Calculated properties

## U₃RuRh₂Sn₃ (space group P-6), biaxially strained by +1.5% in the (0001) plane
PBEsol results
volume: 20.3 Å³/atom

## Lu2O3 (space group Cmcm)
r2SCAN results
volume: 12.6 Å³/atom
measured: Lu2O3 (I213): volume = 13.94 Å³/atom (diffraction)

## Rh₃Ni₃Ag₂Al₈ (space group P4/mmm)
r2SCAN results
volume: 13.4 Å³/atom

## TeSe₃O₈ (space group Pm)
r2SCAN+rVV10 results
theoretical band gap: 3.88 eV

## SnS (space group Pmn2₁)
LDA results
remark: doubtful: it includes the strain energy of another functional's geometry
energy of formation: -0.51 eV/atom
measured: SnS (Pnma): formation enthalpy = -100 kJ/mol (298 K)

## Y₄SnPTe₂ (space group P2/m), P2/m configuration, 46% heteroatomic pairs
HSEsol results
theoretical band gap: 0.00 eV

## Ba₂AlNbO₆ (space group Fm-3m)
LAK results
remark: doubtful
hole mass (harmonic mean over directions): 1.273 m_e

## La₂Dy₂Ge₂O (space group I4/mmm)
PBEsol results
volume: 23.7 Å³/atom

## KMn₂S₂ (space group I4/mmm)
PBEsol+DMFT results
largest lasting moment of a d shell in the paramagnet: 3.320 μB
largest instantaneous moment of a d shell: 3.525 μB

## PtTa₂S₄Se₂ (space group C2/m), under an applied pressure of 3 GPa
r2SCAN+D3(BJ) results
longest distance from Ta to its first shell of neighbours: 2.603 Å
change in volume: -6.028 %

## GeSe₂ (space group P6₃/mmc)
optB88-vdW results
remark: doubtful: it includes the strain energy of another functional's geometry
energy relative to the P41212 structure: 223.0 meV/atom

## Nb3Mo13 (space group Amm2)
PET-MAD-S 1.6 (machine-learned potential) results
lowest optical phonon at the zone centre (negative if imaginary): 95.68 cm⁻¹

## C₁₀H₁₄O₄Pt (space group P-1), biaxially strained by -0.5% in the (001) plane
r2SCAN+rVV10 results
energy relative to the unstrained cell: 0.024 meV/atom
mean in-plane stress, positive in tension: -0.131 GPa

## C10H7N3 (space group P-1)
r2SCAN+D3(BJ) results
volume: 10.1 Å³/atom
measured: volume = 10.36 Å³/atom (114 K, diffraction)

## Ba₂Pt₄CuGe₃ (space group P-4m2)
WC results
remark: doubtful: it includes the strain energy of another functional's geometry
energy of formation: -0.67 eV/atom

## Ti2VTe4 (space group P-1), +2.4% biaxial strain in the (001) plane
r2SCAN results
remark: doubtful
energy relative to the unstrained cell: 8.029 meV/atom
mean in-plane stress, positive in tension: 2.097 GPa

## H₄MnO₂Cl₂ (space group C2/m), [001] axis strained uniaxially by -1.5%
HSE06 results
remark: not the ground state
theoretical band gap: 4.99 eV

## B2 NiTi (space group Pm-3m)
r2SCAN results
reflectance at 589 nm: 32.96 %
extinction coefficient at 589 nm: 1.234
refractive index at 193 nm: 0.708

## IrSbTe (space group P2₁3), biaxially strained by -1% in the (111) plane
r2SCAN results
hole mass (harmonic mean over directions): 0.280 m_e
energy relative to the unstrained cell: 3.789 meV/atom
mean in-plane stress, positive in tension: -2.748 GPa

## Ba₂HgAs₂ (space group Cmc2₁), biaxially strained by -1.6% in the (001) plane
HSE06 results
lattice constant a: 4.532 Å
lattice constant b: 17.22 Å
lattice constant c: 8.242 Å
density: 6.457 g/cm³
mean distance to the nearest neighbour: 2.955 Å
shortest distance from Ba to its first shell of neighbours: 3.202 Å

## TiTaFe4 (space group P3m1)
PBE results
energy of formation: -0.25 eV/atom

## CeIrAl₄Ge₂ (space group P4/mmm)
PET-OMat-S (machine-learned potential) results
energy of formation: -0.63 eV/atom

## Mg7Sn (space group P-6m2)
MACE-MPA-0 (machine-learned potential) results
energy of formation: -0.05 eV/atom

## SrZrSb (space group I4/mmm), +3.6% biaxial strain in the (001) plane
HSE06 results
density of states within about 0.2 eV of the Fermi level: 0.639 states/eV per atom

## CuAg (space group Pmma)
rSCAN results
remark: doubtful: it includes the strain energy of another functional's geometry
energy of formation: 0.11 eV/atom

## In₃Al₃P₄As₂ (space group P3m1), biaxially strained by +3% in the (0001) plane
PBEsol+D3 results
mean electron mass: 0.08 m_e

## C10H18 (space group P21/c), at 1.5 GPa
SCC-DFTB+LJ (tight binding) results
remark: doubtful
hole mass (harmonic mean over directions): 2.293 m_e

## TaNb₂Mo₈ (space group C2/m)
HSE06 results
volume: 16.0 Å³/atom

## B-Ta₂O₅ (space group C2/c)
r2SCAN results
hole mass (harmonic mean over directions): 3.905 m_e

## Li₂PdS₂ (space group Cmc2₁)
vdW-DF3-opt1 results
mean electron mass: 0.64 m_e

## Rb₂I₃BrF₂ (space group I4mm)
HSE06 results
lattice constant a: 5.997 Å
lattice constant c: 15.88 Å
density: 3.893 g/cm³
mean distance to the nearest neighbour: 2.581 Å

## CsKIn₂F₆ (space group R3), +2.4% biaxial strain in (10-10), no Poisson relaxation
r2SCAN results
remark: doubtful
mean electron mass: 0.91 m_e